DFT results

* Na2ZnSiO4 (Pc): r²SCANh volume 12.4 Å³/atom; vs lab value: volume 12.51 Å³/atom (diffraction)